formula, symmetry, case, measured, functional, remark, result
AlAs4GaInV, Pm, -, -, r2SCAN+D3(BJ), -, max. atomic spin moment ms 1.905 Bohr magnetons
MnSe2Zn, P-4m2, -, -, optB86b-vdW, not the ground state, max. atomic spin moment ms 4.173 Bohr magnetons
CrF6Y, R-3, -3% biaxial strain in the (0001) plane, -, r2SCAN+rVV10, -, max. atomic spin moment ms 2.547 Bohr magnetons; total energy per atom referenced to zero strain -8.852 meV atom⁻¹; average of the two in-plane principal stresses (tension taken as positive) 0.969 GPa
MoO6Y3, R-3, -, -, r²SCAN, -, max. atomic spin moment ms 2.453 Bohr magnetons
GaLi2O4V, I-4, -, -, HSE, doubtful: two programs disagree under PBEsol, max. atomic spin moment ms 1.592 Bohr magnetons
AgInMnS3, P1, -, -, N12, -, max. atomic spin moment ms 3.951 Bohr magnetons
F6FeIn, R-3, -, -, r2SCAN+rVV10, not the ground state, max. atomic spin moment ms 4.189 Bohr magnetons
BiIrO6Sr2, P-1, -, -, HSE, not the ground state, max. atomic spin moment ms 1.039 Bohr magnetons
AlCr3, Fm-3m, -, -, r²SCAN, doubtful, max. atomic spin moment ms 2.802 Bohr magnetons
CuNiGe3O8, Cm, -2.25% biaxial strain in the (100) plane, -, PBEsol+U, -, max. atomic spin moment ms 1.774 Bohr magnetons
manganese monoxide, P63mc, on the lattice of CdO, "unstrained MnO (Fm-3m): ordered moment = 5 μB (for Mn, neutron diffraction)", HISS, -, max. atomic spin moment ms 4.467 Bohr magnetons
CoO3Ta, R-3, -, -, SCAN+rVV10, -, max. atomic spin moment ms 1.987 Bohr magnetons
F2FeO2Pb2, I4/mmm, -, -, LDA+U, -, max. atomic spin moment ms 3.625 Bohr magnetons
hexagonal gadox, -, -, "ordered moment = 6.78 μB (powder, for Gd, 1.8 K, magnetisation plateau above 12 T)", RS-DDH, -, max. atomic spin moment ms 6.929 Bohr magnetons
Mo3S2Se6V, P3m1, -, -, r2SCAN+rVV10, -, max. atomic spin moment ms 1.082 Bohr magnetons
ZnMnF6, R-3, -, -, r²SCAN, -, max. atomic spin moment ms 2.578 Bohr magnetons
CsErS2, R-3m, +2.4% biaxial strain in the (0001) plane, -, r2SCAN0, -, max. atomic spin moment ms 2.954 Bohr magnetons
MnPbSr2Te4, P2/m, on the lattice of Sr2CaPbTe4, -, HSE, -, max. atomic spin moment ms 4.797 Bohr magnetons
AsLaMnO6, P312, on the lattice of LaMnSbO6, -, r²SCAN, -, max. atomic spin moment ms 2.710 Bohr magnetons
GdCuOSe, P4/nmm, "+2.25% uniaxial strain along [100], other dimensions held", -, AM05+U, -, max. atomic spin moment ms 6.865 Bohr magnetons
EuFMnSb, Pmmn, -, -, r²SCAN, -, max. atomic spin moment ms 6.803 Bohr magnetons
Te4VW, R3m, -, -, TM, -, max. atomic spin moment ms 0.974 Bohr magnetons
CoCu2Se2SiTe2, C2, -, -, r²SCAN, not the ground state, max. atomic spin moment ms 2.324 Bohr magnetons
Cu2FePd, P4mm, +2% uniaxial strain along [100], -, HSE, -, max. atomic spin moment ms 3.441 Bohr magnetons; total energy per atom referenced to zero strain 2.778 meV atom⁻¹; tension-positive uniaxial stress 2.824 GPa
Br2Cl4MnRb2, I4/mmm, on the lattice of K2MnCl4Br2, -, r²SCAN, -, max. atomic spin moment ms 3.056 Bohr magnetons
Ba2O4V, I4/mmm, -, -, HSE03, -, max. atomic spin moment ms 0.843 Bohr magnetons
copper(II) selenite, P-1, at 4 GPa, "CuSeO3 (P21/c): ordered moment = 0.73 μB (for Cu, the larger of two copper sites' moments, at 1.5 K, by neutron diffraction, on a powder and a single crystal)", r2SCAN+D4, not the ground state, max. atomic spin moment ms 0.674 Bohr magnetons
BaCo2F6, P-31m, +2.4% uniaxial strain along [11-20], -, HSE, -, max. atomic spin moment ms 2.742 Bohr magnetons; total energy per atom referenced to zero strain 1.475 meV atom⁻¹; tension-positive uniaxial stress 1.284 GPa
AgC8CuN8Ni2, Amm2, -, -, rVV10, -, max. atomic spin moment ms 0.638 Bohr magnetons
Br4CoCu2, I-42m, -, -, PBEsol+U+SOC, -, max. atomic spin moment ms 2.672 Bohr magnetons; magnitude of the largest atomic orbital magnetic moment 0.203 Bohr magnetons
BaCrF6, R-3m, -0.5% biaxial strain in the (0001) plane, -, r2SCAN+rVV10, -, max. atomic spin moment ms 1.779 Bohr magnetons; total energy per atom referenced to zero strain 0.302 meV atom⁻¹; average of the two in-plane principal stresses (tension taken as positive) -0.805 GPa
FeLaO6Sr2, Fm-3m, -, -, PBEsol+U, not the ground state, max. atomic spin moment ms 3.119 Bohr magnetons